DFT results

formula & space group & case & measured & method & remark & result \\
\hline
MoNb2Si8W & Cmm2, orthorhombic & neutral silicon vacancy (next to 4 Nb, 5 Si and 1 W), 36-atom cell & - & SG4 & - & density of states within about 0.4 eV of the Fermi level 0.356 states/eV per atom \\
NbSi2Zr2 & P4/mbm, tetragonal & neutral zirconium vacancy, 30-atom cell & - & DFT (PBEsol) & - & density of states within about 0.4 eV of the Fermi level 0.571 states/eV per atom \\
zinc metal & R-3m, rhombohedral & substitutional cadmium (site 1 of 2), 3.7% Cd & - & optB88-vdW & doubtful: the result may owe much to the strain of another method's geometry & density of states within about 0.4 eV of the Fermi level 0.201 states/eV per atom \\
In5LaY4 & P4/mmm, tetragonal & hafnium dopant on an yttrium site (site 1 of 2), 1 in 16 & - & HISS & - & density of states within about 0.4 eV of the Fermi level 0.457 states/eV per atom \\
LaMg8Zn4 & C2/m, monoclinic & - & - & rev-vdW-DF2 & - & density of states within about 0.4 eV of the Fermi level 0.373 states/eV per atom \\
Ge3Hf4Mo & C2/c, monoclinic & zinc dopant on a germanium site (next to 2 Ge and 8 Hf), 1 in 12 & - & r2SCAN meta-GGA & - & density of states within about 0.4 eV of the Fermi level 0.542 states/eV per atom \\
CdLuNi4 & F-43m, cubic & neutral interstitial helium atom, 24-atom cell & - & r²SCAN+rVV10 & - & density of states within about 0.4 eV of the Fermi level 0.738 states/eV per atom \\
Ga2NTi3 & P4132, cubic & phosphorus dopant on a nitrogen site, 1 in 4 & - & HSE06 hybrid DFT & - & density of states within about 0.4 eV of the Fermi level 0.482 states/eV per atom \\
CrPt5P & P4/mmm & - & - & r2SCAN meta-GGA & - & density of states within about 0.4 eV of the Fermi level 0.662 states/eV per atom; spin polarisation near the Fermi level 63.72 %; largest spin moment on one atom 3.428 μB \\
IrInO4 & P2/c & - & - & DFT (PBEsol) & - & density of states within about 0.4 eV of the Fermi level 0.711 states/eV per atom \\
Hf6N2TiZr & Fm-3m, cubic & - & - & WC & - & density of states within about 0.4 eV of the Fermi level 0.904 states/eV per atom \\
La16Mg9Y2 & C2/m, monoclinic & close pair & - & HISS & - & density of states within about 0.4 eV of the Fermi level 0.935 states/eV per atom \\
C2PSbSc4 & P-6m2, hexagonal & - & - & DFT (PBEsol) & - & density of states within about 0.4 eV of the Fermi level 0.264 states/eV per atom \\
Ni4Si4Zr3 & Immm, orthorhombic & titanium dopant on a zirconium site (12-fold site), 1 in 9 & - & r2SCAN meta-GGA & - & density of states within about 0.4 eV of the Fermi level 0.394 states/eV per atom \\
Ni3ScTi2 & P4/mmm, tetragonal & - & - & OFR2 & - & density of states within about 0.4 eV of the Fermi level 0.996 states/eV per atom \\
Mg3TiTa3N8 & R-3m & neutral N vacancy (6-fold site), 30-atom cell & - & HSE06 hybrid DFT & - & density of states within about 0.4 eV of the Fermi level 0.160 states/eV per atom \\
VMn2Ga & Fm-3m & - & ordered moment 1.28 μB (for Mn, with roughly 8% anti-site disorder, at 6 K, by neutron diffraction) & DFT-LDA & doubtful & density of states within about 0.4 eV of the Fermi level 0.897 states/eV per atom; spin polarisation near the Fermi level -55.68 %; largest spin moment on one atom 1.508 μB \\
As2CoRuSr & I-4m2, tetragonal & neutral strontium vacancy, 25-atom cell & - & HSE06 hybrid DFT & - & density of states within about 0.4 eV of the Fermi level 0.240 states/eV per atom \\
Au6GeBi2 & P-3 & Mn substituting for Bi, 1 in 6 & - & HSE12s & - & density of states within about 0.4 eV of the Fermi level 0.289 states/eV per atom; spin polarisation near the Fermi level -0.22 %; net spin moment of the cell 4.729 μB; largest spin moment on one atom 4.744 μB \\
Ca2Ga3SiZn4 & P-4m2, tetragonal & indium dopant on a zinc site (site 3 of 3), 1 in 12 & - & r2SCAN meta-GGA & - & density of states within about 0.4 eV of the Fermi level 0.286 states/eV per atom \\
Ca2Ga2LaZn2 & R-3m, rhombohedral & neutral gallium antisite on the zinc site, 28-atom cell & - & DFT (PBEsol) & - & density of states within about 0.4 eV of the Fermi level 0.551 states/eV per atom \\
C3Mo2Zr2 & R3m, rhombohedral & neutral molybdenum vacancy (3-fold site), 28-atom cell & - & HSE06 hybrid DFT & - & density of states within about 0.4 eV of the Fermi level 0.399 states/eV per atom \\
O5RuW & Pmma, orthorhombic & - & - & rev-vdW-DF2 & - & density of states within about 0.4 eV of the Fermi level 0.260 states/eV per atom \\
Hf3OZr & R-3m, rhombohedral & tin dopant on a zirconium site, 1 in 7 & - & r2SCAN meta-GGA & - & density of states within about 0.4 eV of the Fermi level 0.672 states/eV per atom \\